calcite-type aluminum orthoborate by PET-OMat-S (machine-learned potential) => bulk modulus 200 GPa; vs experimental value: bulk modulus 207.2 GPa (synchrotron powder XRD in a diamond anvil cell at room temperature)
ScAu2 (I4/mmm) by GGA-PBEsol => cell parameter a 3.510 angstrom, c 8.681 angstrom, ρ 13.62 g/cm³, average nearest-neighbor distance 2.848 angstrom; vs experimental value: a = 3.508, c = 8.725 Å (MoSi2 type)
MgZnO2 (P-4m2), under biaxial strain of +1% in the (100) plane by SCAN => atomic volume 11.9 A^3/atom
Sr4SO3 (Pm-3m) by LAK (remark: doubtful: it includes the strain energy of another functional's geometry) => formation energy -2.65 eV atom⁻¹
α-lithium oxide by r²SCAN => electron effective mass m* 0.51 m_0
Al2NP (Pmc2_1), at the lattice parameters of Ga2NP by HSE03 => computed minimum vertical band gap 1.233 eV
AlPO4 (I-4), at 4 GPa by GGA-PBEsol => atomic volume 13.2 A^3/atom; vs experimental value: AlPO4 (P3121) at ambient pressure: volume 12.89 Å³/atom (diffraction)
geversite (platinum diantimonide) by LDA => atomic volume 22.4 A^3/atom; vs experimental value: volume 22.28 Å³/atom (diffraction)
Nb3W3Al2 (R32) by GGA-PBEsol => bulk modulus 215 GPa
bcc niobium, uniaxial strain ∥ [110]: -3% by PW91 => DOS within ~0.2 eV of EF 1.488 states/eV per atom, average electron speed at the Fermi level 5.627 10⁵ m/s
zinc-blende InSb (F-43m) by PET-OMAD-S (machine-learned potential) => longitudinal sound velocity vl (polycrystalline) 3.751 km/s, transverse wave speed cT in a polycrystalline solid 2.032 km/s, ΘD (elastic) 207.2 K; vs experimental value: longitudinal speed of sound 3.7 km/s, transverse speed of sound 1.91 km/s (293 K), Debye temperature 200 K (zincblende, 0 K)
niobium phosphide (I4_1md), external pressure of 3 GPa by GGA-PBEsol => atomic volume 15.3 A^3/atom
Sn3PbSe4 (Pm-3m) by r²SCAN+rVV10 => energy of mixing ΔE_mix (reference states: PbSe and SnSe, both in space group Fm-3m) 6.171 meV/atom
rorisite (CaFCl) (P4/nmm), +3% biaxial strain in the (001) plane, other dimensions held by optB88-vdW => electron effective mass m* 0.91 m_0
rhombohedral germanium telluride, under biaxial strain of +2% in the (11-20) plane by LDA (remark: without LO-TO splitting) => highest optical phonon frequency at Γ 130 1/cm; vs experimental value: unstrained GeTe (rhombohedral, R3m): highest zone-centre phonon 122 cm⁻¹ (A1 mode, Raman)
AlBNP (R3m) by LDA => atomic volume 11.3 A^3/atom
RuIrAgCu (P3m1) by GGA-PBEsol => elastic stiffness c13 124.1 GPa, elastic stiffness c33 333.4 GPa, elastic stiffness c44 52.31 GPa, Drude ħω_p (rms average over x, y and z) 6.186 eV, Drude plasma frequency for light polarized in the basal plane 6.707 eV, c-axis Drude plasma frequency 4.984 eV
cubic cadmium fluoride by r²SCAN => electron effective mass m* 0.40 m_0; vs experimental value: electron mass 0.4 m_e
BeHgS2 (P3m1) by GGA-PBEsol => hole effective mass mh* harmonically averaged over directions 0.357 m_0, G_VRH 29.34 GPa, Hill-averaged Young's modulus 77.22 GPa, elastic stiffness c11 92.04 GPa, elastic stiffness c12 45.61 GPa
α-titanium (P6_3/mmc), under biaxial strain of -0.8% in the (0001) plane by GGA-PBEsol => ρ(300 K) 45.8 μΩ·cm; vs experimental value: unstrained Ti (P63/mmc): resistivity 43 μΩ cm (295 K)
NaHgF2 (R-3m) by r²SCAN => atomic volume 15.8 A^3/atom
tetragonal germanium dioxide, under biaxial strain of -2.4% in the (001) plane by GGA-PBEsol => bulk modulus 275 GPa; vs experimental value: unstrained GeO2 (P42/mnm): bulk modulus 259 GPa (single crystal, ultrasonics)
GaBP2 (R3m), +3% uniaxial strain along [11-20] by GGA-PBE => atomic volume 16.5 A^3/atom
VFe2In (Fm-3m), at the lattice parameters of VFe2Al by r²SCAN (remark: doubtful: the average over energy may be far from the value at the Fermi level itself, and can even change the other way) => DOS within ~0.2 eV of EF 0.129 states/eV per atom
TiIrNiAl (P4mm) by r²SCAN => bulk resistivity × MFP, basal plane 9.786 10⁻¹⁶ Ω m², bulk resistivity × MFP, c direction 8.623 10⁻¹⁶ Ω m²
rock-salt TiC (Fm-3m), +2.25% shear strain between [110] and [001] by MACE-MPA-0 (machine-learned potential) => elastic strain energy 2.878 meV/atom, shearing stress 4.029 GPa
Ti2MoCN2 (P3m1), at the lattice parameters of Ti2HfCN2 by LDA => DOS within ~0.2 eV of EF 0.522 states/eV per atom
Ta2AsP (P-6m2) by GGA-PBEsol => bulk resistivity × MFP, basal plane 69.76 10⁻¹⁶ Ω m², bulk resistivity × MFP, c direction 40.22 10⁻¹⁶ Ω m², Hill-averaged Poisson ratio 0.242, longitudinal sound velocity vl (polycrystalline) 5.549 km/s, transverse wave speed cT in a polycrystalline solid 3.238 km/s, ΘD (elastic) 422.4 K
wurtzite InN (P63mc), +1.2% biaxial strain in the (0001) plane by PBE0 (remark: doubtful: the step to a band edge, which was taken from another method's bands, may not hold here) => computed minimum vertical band gap 1.366 eV; vs experimental value: unstrained InN (P63mc): band gap 0.69 eV
LaAg (Pm-3m), on the lattice of ScAg by r²SCAN => computed bandgap energy 0.00 eV
AlB2-type yttrium diboride, uniaxial strain ∥ [11-20]: +1% by GGA-PBEsol => ρ(300 K) 13.2 μΩ·cm; vs experimental value: unstrained YB2 (P6/mmm): resistivity 39 μΩ cm (300 K)
SbAl (I41/amd) by rev-vdW-DF2 => DOS within ~0.2 eV of EF 0.521 states/eV per atom, average electron speed at the Fermi level 10.06 10⁵ m/s